First-principles data

compound	space group	system	experiment	functional	remark	result
rhombohedral BFO	R3c	K-on-Bi substitution, site fraction 1/8	-	DD-r2SCANH	-	theoretical widest gap near the Fermi level 1.296 eV; theoretical gap between filled and empty levels 1.296 eV; net spin moment of the cell 2 μB; largest spin moment on one atom 4.051 μB
chalcopyrite MgSiP2	I-42d	Ni substituting for Si, 1 in 16	undoped MgSiP2 (chalcopyrite, I-42d): band gap = 2.03 eV	DSH	doubtful	theoretical widest gap near the Fermi level 1.061 eV
Ge9 Si2 Sn3	P1	neutral Si on the Sn site (site 1 of 3), periodic cell with 28 atoms	-	HSE	-	theoretical widest gap near the Fermi level 0.413 eV; theoretical gap between filled and empty levels 0.413 eV
Ga2 N8 Si3 Zn3	Cmm2	neutral Zn on the Ga site (next to 2 N), periodic cell with 32 atoms	-	B1WC	doubtful	theoretical widest gap near the Fermi level 0.804 eV; net spin moment of the cell 0.500 μB; largest spin moment on one atom 0.179 μB
LiMnO2 (lithium manganese dioxide)	Fddd	Ag-on-Li substitution, site fraction 1/8	-	GW (G0W0@r2SCAN)	-	theoretical widest gap near the Fermi level 2.068 eV; theoretical gap between filled and empty levels 2.068 eV
Mg2SiO4 (dimagnesium silicate)	Fd-3m	Zn-on-Mg substitution, site fraction 1/16	undoped Mg2SiO4 (forsterite, Pnma): band gap = 7.8 eV	DFT-LDA	-	theoretical widest gap near the Fermi level 4.554 eV; theoretical gap between filled and empty levels 4.554 eV
ordered RbMg0.5Cd0.5F3	P4/mmm	-	-	HSE	-	theoretical widest gap near the Fermi level 6.681 eV; theoretical gap between filled and empty levels 6.681 eV
rock-salt PbSe	Fm-3m	Lu substituting for Pb, 12.5% Lu	undoped PbSe (cubic, Fm-3m): band gap = 0.28 eV (298 K)	HSE	-	theoretical widest gap near the Fermi level 1.015 eV; theoretical gap between filled and empty levels 0.000 eV
Cs1 Li1 Mn1 Te2	I-4m2	neutral Mn-site vacancy, periodic cell with 45 atoms	-	HSE	not the ground state	theoretical widest gap near the Fermi level 2.074 eV; net spin moment of the cell 38 μB; largest spin moment on one atom 4.617 μB
ordered AgBS1.5Se0.5	C2	-	-	r²SCAN	-	theoretical widest gap near the Fermi level 2.171 eV; theoretical gap between filled and empty levels 2.171 eV
α-lithium iridate	-	Hf-on-Ir substitution, site fraction 1/6	undoped Li2IrO3 (C2/m): band gap = 0.34 eV (optical conductivity onset)	HSE	-	theoretical widest gap near the Fermi level 2.139 eV; theoretical gap between filled and empty levels 0.000 eV
Sc6WO12	R-3	Na substituting for Sc, 8.33% Na	-	optB88-vdW	-	theoretical widest gap near the Fermi level 2.478 eV; theoretical gap between filled and empty levels 0.359 eV